[HISS] Ba2 Mo1 O6 Y1 (Fm-3m): electronic density of states near the Fermi level (within about 0.4 eV) = 0.323 states/eV per atom
[SevenNet-l3i5 (machine-learned potential)] Ag2 La3 Ni1 Sn3 (P-62m): formation energy = -0.6 eV/atom
[DFT-PBEsol] iron trigallide (P4_2/mnm), rhenium-for-gallium substitution (3-fold site), on 1 of 24 sublattice sites: a-axis length = 6.163 Å, unit cell dimension c = 6.471 Å, average distance from the dopant site to its 3 nearest neighbors = 2.444 Å, per-atom volume change ΔV/V0 = -0.237 %
[DFT (LDA)] ordered MoSSe0.5Te0.5 (P-6m2), bromine-for-selenium substitution, on 1 of 6 sublattice sites (remark: doubtful: it includes the strain energy of another functional's geometry): substitutional energy = 0.5 eV
[DFT-r2SCAN] Rh1 Ru3 (P6_3/mmc), manganese-for-ruthenium substitution, on 1 of 18 sublattice sites: a-axis length = 5.403 Å, unit cell dimension c = 4.280 Å, average distance from the dopant site to its 12 nearest neighbors = 2.679 Å, per-atom volume change ΔV/V0 = -0.018 %
[DFT-r2SCAN] zircon-type gadolinium vanadate: highest spin magnetic moment among all atomic sites = 6.879 μ_B
[PBEsol+D3] Cl2 Cs2 I2 Sn1 (I4/mmm), (100)-oriented surface, 5.5 Å thin film: theoretical Eg = 2.6 eV; vs expt.: bulk Cl2 Cs2 I2 Sn1 (I4/mmm): optical gap = 2.62 eV
[DFT-r2SCAN] ordered Sc0.75In0.25N (C2/c): average electron effective mass = 0.43 m_e
[r2SCAN-L] Ag1 I5 Na4 (R-3m): average electron effective mass = 0.34 m_e
[r2SCAN+rVV10] Au1 La2 Pt1 Zn4 (Amm2), cobalt-for-platinum substitution, on 1 of 4 sublattice sites: substitutional energy = 2.4 eV
[DFT (LDA)] O1 Pb2 Ti6 (P-3m1), (10-10)-oriented surface, 5.1 Å thin film (remark: doubtful: it includes the strain energy of another functional's geometry): E_surf = 1.6 J/m2
[DFT-PBEsol] F4 Fr2 Zn1 (I4/mmm), sulfur-for-fluorine substitution (next to 1 Zn), on 1 of 20 sublattice sites: total spin moment ms of the cell = 1 μ_B, highest spin magnetic moment among all atomic sites = 0.538 μ_B